According to SevenNet-0 (machine-learned potential), Sr2CaAg3 in P4/mmm, no. 123 has a lowest optical phonon at the zone centre (negative if imaginary) of 39.90 cm⁻¹. According to r²SCAN, AuSn in I4/mmm, no. 139 has a volume of 23.0 Å³/atom. In experiments on AuSn (P63/mmc), the volume is 22.35 Å³/atom (diffraction). According to r2SCAN+D3(BJ)-ATM, Zn2GeTe4 in I-42m has a hole mass (harmonic mean over directions) of 0.387 m_e. According to GGA-PBEsol, Pd5Sn7 in I4mm, no. 107 (-4.5% axial strain along [100] at fixed cross-section) (remark: without LO-TO splitting) has a top optical phonon of 226 cm-1. According to MACE-MPA-0+D3(BJ) (machine-learned potential), Cd3In2GaP3Se3 in Cm, no. 8 (pressure: 2 GPa) has a lowest optical phonon at the zone centre (negative if imaginary) of 40.37 cm⁻¹. At the LDA+U level, ScSbTi4O11 in Cm (remark: doubtful: it includes the strain energy of another functional's geometry) shows an energy of mixing from Sc2Ti4O11 and Sb2Ti4O11 in the C2/m structure of 10.78 meV/atom. At the r²SCAN level, V2CP MAX phase in P63/mmc shows a density of states within about 0.2 eV of the Fermi level of 0.404 states/eV per atom. At the GAM level, TiWRu4Al2 in P4/mmm, no. 123 shows a calculated band gap of 0.00 eV. According to r²SCAN, β-Ga2Se3 in Cc, no. 9 ((010) plane strained biaxially by +4.5%) has a lowest optical phonon at the zone centre (negative if imaginary) of 53.60 cm⁻¹, a mean electronic relative permittivity of 6.839 and a long-wavelength refractive index (mean over directions) of 2.615. Experimentally, unstrained Ga2Se3 (F-43m) has a refractive index of 2.7 (Wemple-DiDomenico fit to the index from reflectance below the gap). Experimentally, unstrained Ga2Se3 (phase not stated) has an electronic permittivity of 8.9. According to r2SCAN+D3(BJ)+SOC, HfTa2S5Se in P3m1, no. 156 has a density of states within about 0.2 eV of the Fermi level of 0.457 states/eV per atom. According to GGA-PBEsol, In2PbBr2I2 in C2/m (+2.4% biaxial strain in the (100) plane) has a calculated smallest direct gap of 1.368 eV. At the r²SCAN level, TiSe in P4/mmm, no. 123 shows a volume of 16.4 Å³/atom. Measurements on TiSe (P63/mmc) find a volume of 17.06 Å³/atom (diffraction). At the r2SCAN+rVV10 level, Pb2BiNbO6 in R3, no. 146 shows an energy of formation of -1.85 eV/atom. According to AM05+SOC, Mo6CoCu in Pm-3, no. 200 has a net moment of 0.10 μB/atom. At the AM05 level, VNbO4 in Cmm2, no. 35 shows a density of states within about 0.4 eV of the Fermi level of 0.510 states/eV per atom, a spin polarisation near the Fermi level of 85.47 % and a largest spin moment on one atom of 1.336 μB. According to GGA-PBEsol, Al2BP2As in I-4m2, no. 119 ((001) plane strained biaxially by -1.6%) has a volume of 17.6 Å³/atom.